Calculated properties

With DFT (PBEsol), we obtain for YSc$_{4}$GaN$_{6}$ in P4mm, No. 99 (+2% [001] uniaxial strain, lateral dimensions fixed) an elastic strain energy of 3.483 meV atom⁻¹ and a σ$_{uniaxial}$ (tensile > 0) of 4.904 GPa.
Calculations on zinc-blende InP in F-43m (-1.5% uniaxial strain along [110]) with DFT (PBEsol) yield a minimum optical phonon frequency ω$_{min}$ at the Γ point (imaginary modes negative) of 296.0 1/cm.
With DFT (PBEsol), we obtain for m-hafnium dioxide a ⟨d⟩ from the Hf site to its 7 NNs of 2.139 angstrom.
Calculations on WCo$_{3}$Si$_{8}$ in Cmmm, No. 65 with PET-OMat-S (machine-learned potential) yield a formation energy of -0.2 eV per atom.
With DFT (PBE), we obtain for Ca$_{3}$W$_{2}$O$_{9}$ in R$\bar{3}$c, No. 167 a hole effective mass (harmonic mean over directions) of 5.138 m_e.
Calculations on W$_{3}$MoS$_{8}$ in Pmm2, No. 25 (-3.6% isotropic strain within the (010) plane) with HSE06@PBE yield a calculated electronic band gap of 1.4 eV. Experimentally, Mo0.25W0.75S2 (alloy, P63/mmc) has an optical gap of 1.9 eV (1 layer, reflectance contrast at room temperature).
With MACE-MPA-0 (machine-learned potential), we obtain for CoNi3GeSi3 in Pm a bulk modulus K of 165 GPa.
Calculations on FeCoPdNi in Pmmm with vdW-DF-cx yield a cell volume per atom of 12 Å³/atom.
With DFT (PBE), we obtain for aluminium tantalate (AlTaO$_{4}$) in C2/m, No. 12 (-3.6% biaxial strain in (001), no Poisson relaxation) a hole effective mass (harmonic mean over directions) of 2.473 m_e, an elastic strain energy of 46.91 meV atom⁻¹ and an average in-plane stress (tensile positive) of -18.95 GPa.
With DFT (PBE), we obtain for MgCd$_{2}$Zn$_{2}$Te$_{5}$ in R3m, No. 160 a density of 5.099 g/cm³, a mean NN distance of 2.752 angstrom, a unit-cell parameter a of 4.536 angstrom, a c-axis length of 55.81 angstrom and a ⟨d⟩ from the Te site to its 4 NNs of 2.784 angstrom.
Calculations on FePI in Pmn2$_{1}$, No. 31 (uniaxial strain ε = +2% along [010]) with revPBE yield an elastic strain energy of 1.950 meV atom⁻¹ and a σ$_{uniaxial}$ (tensile > 0) of 1.592 GPa.
With PET-OMat-S (machine-learned potential), we obtain for PbSi$_{4}$C$_{5}$ in I$\bar{4}$m2, No. 119 a cell volume per atom of 12 Å³/atom.